## Au2Ag2In3Sn5 (Fmm2)
GGA-PBEsol results
bulk modulus: 70 GPa

## BeS (P42/mnm)
HSE06 hybrid DFT results
remark: doubtful: it includes the strain energy of another functional's geometry
formation energy: -1.12 eV/atom
experiment: BeS (F-43m): formation enthalpy -233 kJ/mol, or -1.21 eV/atom (298 K, thermochemical tables)

## Gd2Ni2GeSi (P-6m2)
GGA-PBEsol results
volume: 18.1 Å³/atom

## BaSrCu4O4 (I-4m2)
rigid-ion Morse (force field) results
remark: doubtful: it relaxed to a cell whose proportions differ from the given one's by over 8%
volume: 14.9 Å³/atom

## HfAl2Mn3 (P4/mmm)
HISS results
magnetic moment: 1.88 μB/atom

## Cd2PbHgSTe3 (Pm)
HSE06 hybrid DFT results
density: 6.118 g/cm³
mean distance to the nearest neighbour: 2.729 Å
lattice constant a: 7.491 Å
lattice constant b: 4.696 Å
lattice constant c: 8.085 Å
β of the conventional cell: 91.02 °

## In4AsPSb2 (Cm)
HSE06 hybrid DFT results
volume: 30.8 Å³/atom

## CsRbSF6 (P3m1)
PET-MAD-S 1.6 (machine-learned potential) results
formation energy: -2.29 eV/atom